First-principles data

Crystal  Symmetry  measured  Method  Result
FeNi2Pd9  #123  -  DFT (r2SCAN)  distance between the nearest nickel and palladium atoms 2.69 Å; distance between the nearest iron and palladium atoms 2.71 Å; closest Pd–Pd contact distance 2.71 Å
AgCoF3  R-3c  -  r2SCAN+U  average electron effective mass 0.48 m_e
CeH7Mg2  #92  -  DFT (r2SCAN)  Vzz(Mg) -0.42 ×10²¹ V/m²; (Vxx − Vyy)/Vzz at the Mg site 0.80; magnitude of e²qQ/h at the Mg site 2.04 MHz; highest Mg NQR frequency 0.557 MHz
Ca3Zn4  Cmcm  -  DFT (r2SCAN)  ρλ product along the least favorable axis 45.4 ×10⁻¹⁶ Ω m²
C6H8K2O8  #14  -  r2SCAN+rVV10  modulus of elasticity in shear 17.5 GPa; E 44.0 GPa; Poisson coefficient 0.26; crystallographic density Dx 2.12 g/cm³; bulk modulus −V(∂P/∂V) 27.9 GPa; universal anisotropy index (5G_V/GR + KV/KR − 6) 0.83
CoSn  #194  -  DFT (r2SCAN)  electronic density of states at the Fermi level N(EF) 0.51 per eV per atom
Ca2CuPdSb2  #187  -  DFT (r2SCAN)  modulus of elasticity in shear 29.1 GPa; E 75.1 GPa; Poisson coefficient 0.29; crystallographic density Dx 5.63 g/cm³; bulk modulus −V(∂P/∂V) 53.5 GPa; universal anisotropy index (5G_V/GR + KV/KR − 6) 0.52
Rb3Zn2F8  R-3m  -  DFT (r2SCAN)  site-resolved magnetic moment (Zn) 0.12 μB
SrY2AgAu2In3  Amm2  -  DFT (r2SCAN)  Re(ε) at 633 nm -6.4; imaginary part of the dielectric constant at a wavelength of 633 nm 20
Cu3Pt5  #166  -  DFT (r2SCAN)  reflectivity (450 nm) 63 %; reflectivity (550 nm) 69 %; reflectivity (633 nm) 73 %; reflectivity (650 nm) 74 %
AuIrNiZn3Zr3  #174  -  DFT (r2SCAN)  ħω_p (intraband, unscreened) 3.23 eV; lowest bare plasma energy over all polarisations 2.63 eV; lowest plasmon energy 14.03 eV; solar absorptivity of the opaque material 42 %; fraction of daylight transmitted by a 10-nm-thick film 17 %; hyperbolic window width 0.00 eV
GaZr2  #140  volume 20.39 Å³/atom (diffraction)  DFT (r2SCAN)  V/N 20.3 Å³ per atom